First-principles data

In2O3 [P-4m2, #115] | GGA-PBEsol | mean atomic volume: 14 Å³/atom [measured: In2O3 (R-3c): volume = 12.61 Å³/atom (diffraction)]
Al2CoRh [P4/mmm, #123] | RPBE | mean atomic volume: 13 Å³/atom
Sn2GeSi [Pmm2] | r²SCAN | mean atomic volume: 28 Å³/atom
BaIK3Se2 [P4/mmm, #123] | rev-vdW-DF2 | mean atomic volume: 44 Å³/atom
Ag3AsSe3 [R3c] | GGA-PBEsol | mean atomic volume: 22 Å³/atom [measured: volume = 23.06 Å³/atom (diffraction)]
ordered Sn0.5Ge0.5O [P4/nmm, #129], under biaxial strain of -1.5% in the (001) plane | DFT-LDA | mean atomic volume: 15 Å³/atom
CuIn2 [Amm2, #38], pressure: 1.5 GPa | GGA-PBEsol | mean atomic volume: 21 Å³/atom
Sb2SeTe2 [C2/m] | PET-OMat-S+D3(BJ) (machine-learned potential) | mean atomic volume: 29 Å³/atom [measured: Sb2SeTe2 (R-3m): volume = 30.32 Å³/atom (302 K, diffraction)]